Simulation summary

Q: What does r2SCAN+D3(BJ)-ATM give for tetragonal scheelite bismuth orthovanadate?
A: The calculated band gap is 2.39 eV.

Task: estimate the HSEsol result for K3LaY2Te6 (C2/m, No. 12).
Answer: calculated band gap 1.97 eV

In experiments on unstrained Al2O3 (phase not stated), the band gap is 8.8 eV (direct).
Task: estimate the M06-SX result for Al2O3 (R3m) (+2.4% biaxial strain in the (10-10) plane, other dimensions held).
Answer: calculated band gap 6.19 eV

Task: estimate the mBJ result for Mg5SSe4 (I4/mmm) (-0.75% biaxial strain in the (001) plane).
Answer: calculated band gap 2.95 eV

Q: What does r2SCAN meta-GGA give for HfRe (Pm-3m)?
A: The calculated band gap is 0.00 eV.

Task: estimate the r2SCAN meta-GGA result for RhPt3Zn4 (P4/mmm, No. 123).
Answer: calculated band gap 0.00 eV

In the lab, Al0.75Ga0.25N (alloy, wurtzite, P63mc) shows a band gap of 5.25 eV (film, 300 K, deep-UV photoluminescence).
Task: estimate the GW (G₀W₀@r2SCAN) result for GaAl3N4 (P-43m) (+1.5% biaxial strain in the (001) plane).
Answer: calculated band gap 4.81 eV

Q: What does M05-2X give for Zn6Te5S (Cm)?
A: The calculated band gap is 4.34 eV.

Q: What does DFT (PBEsol) give for Ti3Pt4 (I4/mmm, No. 139) (under uniaxial strain of +1.6% in the [100] direction)?
A: The calculated band gap is 0.00 eV.

Q: What does HSE06 hybrid DFT give for Ba2LuSbO6 (Fm-3m)?
A: The calculated band gap is 5.34 eV.

Task: estimate the HISS+SOC result for BaO2 (I41/amd) (remark: doubtful: the run may have ended in a false, metastable or unconverged electronic or spin state).
Answer: calculated band gap 0.27 eV

Q: What does OFR2 give for IrCuMg4 (P4/mmm, No. 123)?
A: The calculated band gap is 0.00 eV.

Task: estimate the HSE12 result for Pt2Sn (I4/mmm, No. 139).
Answer: calculated band gap 0.00 eV

Q: What does rVV10 give for TiPtS2Se2 (P3m1, No. 156) (under uniaxial strain of -3% in the [1-100] direction)?
A: The calculated band gap is 0.00 eV.

Measurements on HfO2 (phase not stated) find a band gap of 6.0 eV.
Q: What does TPSS give for hafnium dioxide (Pca2_1, No. 29)?
A: The calculated band gap is 4.47 eV.

Q: What does MS0 give for SrH4O2Cl2 (C2/m)?
A: The calculated band gap is 6.14 eV.